DFT results

formula & symmetry & functional & remark & bulk modulus K [GPa] & measured \\
\hline
ZrScSe3 & P-6c2 & SevenNet-0 (machine-learned potential) & - & 29 & - \\
ordered Rb0.4Na0.6Br & C2/m & PBEsol & - & 17 & - \\
TiHfSi & Pnma & MACE-MPA-0 (machine-learned potential) & - & 163 & - \\
W5Ta3 & Im-3m & r2SCAN & - & 275 & - \\
PtIrTiMg & I-4m2 & SevenNet-l3i5 (machine-learned potential) & - & 189 & - \\
delta-WN & P-6m2 & PET-MAD-S 1.6 (machine-learned potential) & - & 350 & bulk modulus 383 GPa \\
wurtzite InSb & P63mc & PET-OMAD-S+D3(BJ) (machine-learned potential) & - & 42 & InSb (F-43m): bulk modulus 46.6 GPa (300 K, from measured elastic constants) \\
Sr3Au4Al2 & C2/m & PET-OMAD-S (machine-learned potential) & - & 55 & - \\
MgRb2CsBr5 & Immm & PBEsol & - & 16 & - \\
MgHgGePbP4 & I-4 & PBEsol & - & 63 & - \\
Ni3CoFe2 & Cmmm & PBEsol & - & 221 & - \\
Sn2Ca6O & P-3m1 & PBEsol & - & 41 & - \\
Cu4AgCa & I-4m2 & HSE06 & - & 80 & - \\
Zn2Mg3SSe4 & C2 & PBEsol & - & 56 & - \\
PtPd5Cr2 & I4/mmm & LDA & not the ground state & 234 & - \\
Pb6S2Te3Se & Cm & MACE-MPA-0 (machine-learned potential) & - & 36 & - \\
Be3SeS2 & C2/m & PET-OMat-S+D3(BJ) (machine-learned potential) & - & 40 & - \\
Mn2AuC & R-3m & PET-OMat-S (machine-learned potential) & - & 155 & - \\
Ca3PClI2 & P4/mmm & PBEsol & - & 37 & - \\
AuCuO2 & P6_3/mmc & PBEsol & doubtful & 168 & - \\
SrGeN2 & P21/c & PET-MAD-S 1.6 (machine-learned potential) & - & 100 & - \\
Ba3SrTa4Ir4 & I4mm & PET-MAD-S 1.6 (machine-learned potential) & - & 43 & - \\
CrCuAl & P4/nmm & SevenNet-l3i5 (machine-learned potential) & - & 150 & - \\
NbHfCS & P-6m2 & PET-OMat-S (machine-learned potential) & - & 183 & - \\
Bi3Co2MnS6 & C2/m & PBEsol & - & 89 & - \\
Pd2Cr3 & I4/mmm & PBEsol & - & 235 & - \\
Fe6NiPtB8 & C2 & PET-OMat-S (machine-learned potential) & - & 247 & - \\
GaInZn2Sr & I4mm & PBEsol & - & 55 & - \\
Sr3RuC4 & C2/m & PET-OMat-S (machine-learned potential) & - & 56 & - \\
Pd4ScLa2Sb3 & P-4m2 & HSE06 & - & 93 & - \\
Al8Cu2PtNiEu4 & Cm & SevenNet-l3i5 (machine-learned potential) & - & 59 & - \\
Sc3As2Te & C2/m & PET-MAD-S 1.6 (machine-learned potential) & - & 76 & - \\